Computed values

DFT-LDA gives 1T-TiSe2 (at 4.5 GPa) a volume of 18 Å³ per atom. In experiments on TiSe2 (P-3m1) at ambient pressure, the volume is 21.80 Å³/atom (diffraction).

GGA-PBE gives a sheet of PbCl2 an ionization potential of 7.3 eV.

GFN1-xTB (tight binding) gives TiPtS2Se2 (space group P-3m1, #164) (remark: doubtful: it relaxed to a cell whose proportions differ from the given one's by over 8%) a calculated band gap of 0.0 eV.

PET-MAD-S 1.6 (machine-learned potential) predicts that Pb2AlNbO6 (space group Pmm2, #25) (+1.5% biaxial strain in the (001) plane, other dimensions held) has an energy relative to the unstrained cell of 6.541 meV/atom and a mean in-plane stress, positive in tension of 5.447 GPa.

LDA+U gives MgSn2O3 (space group P3m1, #156) a calculated smallest direct gap of 0.713 eV.

PBE+D3(BJ) predicts that NbMo2ReS8 (space group P-6m2, #187) (-1.6% biaxial strain in the (0001) plane) has a lattice constant a of 3.151 Å, a lattice constant c of 23.86 Å, a density of 5.886 g/cm³, a mean distance to the nearest neighbour of 2.406 Å, a shortest distance from S to its first shell of neighbours of 2.390 Å and a longest distance from S to its first shell of neighbours of 2.434 Å.

MS2 predicts that ScPb2NbO6 (space group Pmm2, #25) has a volume of 14 Å³ per atom.

PET-MAD-S 1.6 (machine-learned potential) gives Ga2PSb (space group P3m1) a volume of 24 Å³ per atom.